First-principles data

Formula  Symmetry  Method  Remark  Volume [Å³/atom]  observed
Rb₅AuO₂Te  P4/mmm, tetragonal  hybrid DFT (HSE06)  -  34.3  -
PtCu₅  P2/m, monoclinic  DFT (r2SCAN)  -  12.3  -
Pd₄AlGaS₆  P1, triclinic  DFT (r2SCAN)  -  19.2  -
Hf2TiN2  C2/m  BEEF-vdW  -  13.2  -
MgCu₂SiTe₄  Pmn2₁, orthorhombic  hybrid DFT (HSE06)  -  28.0  -
BiSeBr  P3m1  r²SCAN+D3(BJ)  -  31.7  -
Mn₅Co₆Ge  Immm, orthorhombic  DFT (r2SCAN)  -  11.5  -
Cu₂Au₃Sn  P1, triclinic  DFT (PBEsol)  doubtful: the cells may differ in a second way, such as a distortion that only some of them made, so their differences needn't come from the stated change  16.2  -
Ga₂B₄AsSb₅  Pmm2, orthorhombic  DFT (PBEsol)  -  20.2  -
PbS  P63/mmc  SOGGA  -  25.6  PbS (Fm-3m): volume 25.91 Å³/atom (150 K, diffraction)
Rb2TcBr2I4  C2/m  MACE-MPA-0 (machine-learned potential)  -  41.3  -
Mn₂Fe₂Co  Cm, monoclinic  PET-OMat-S (machine-learned potential)  -  10.8  -
Ta₂Fe₃Co  P6₃/mmc, hexagonal  EAM (force field)  -  13.0  -
RbCl2  I4/mmm  DFT-LDA  -  30.5  -
Mg₂Cd₃Te₅  Imm2, orthorhombic  DFT (PBEsol)  -  33.8  -
Ti₃Ag  P4/nmm, tetragonal  DFT (r2SCAN)  -  17.2  Ti3Ag (P4/mmm): volume 17.31 Å³/atom (diffraction)
SrIn₂I₄  C2/m, monoclinic  r²SCAN+D4  -  42.9  -
orthorhombic AGSe  -  SevenNet-0 (machine-learned potential)  -  25.9  AgGaSe2 (I-42d): volume 24.42 Å³/atom (diffraction)
Sr₄Al₂Ge₂BiAs  Pm, monoclinic  WC  -  30.5  -
BiInSe3  Pnma  DFT (PBEsol)  -  27.0  -
Ba₂In₅AlGa₂  P4̄m2, tetragonal  DFT (r2SCAN)  -  27.2  -
Sr₅SSe₄  I4/mmm, tetragonal  DFT (PBEsol)  -  29.1  -
BaMg₆Zn₄  P6̄m2, hexagonal  r²SCAN+SOC  -  21.8  -
AgHg₂InSe₄  Ama2, orthorhombic  DFT (PBEsol)  -  28.1  -
Y₂CoZn  Fm3̄m, cubic  MACE-MPA-0 (machine-learned potential)  -  20.7  -
SnGe₃Se₃Te  Cm, monoclinic  PET-OMat-S (machine-learned potential)  -  26.3  -
TaMo2Si6  C2/m  MACE-MPA-0 (machine-learned potential)  -  13.8  -
In₂AlSb₃  Imm2, orthorhombic  DFT (r2SCAN)  -  33.2  -
AgSn2Sb  R-3m  DFT (r2SCAN)  -  26.2  -
Hf2Cu2SnSiAs2  P-4m2  DFT (PBEsol)  -  16.5  -
In₂SiS₃  P1̄, triclinic  rVV10  -  26.2  -
HfO2  P42/nmc  hybrid DFT (HSE06)  -  11.1  HfO2 (P21/c): volume 11.53 Å³/atom (diffraction)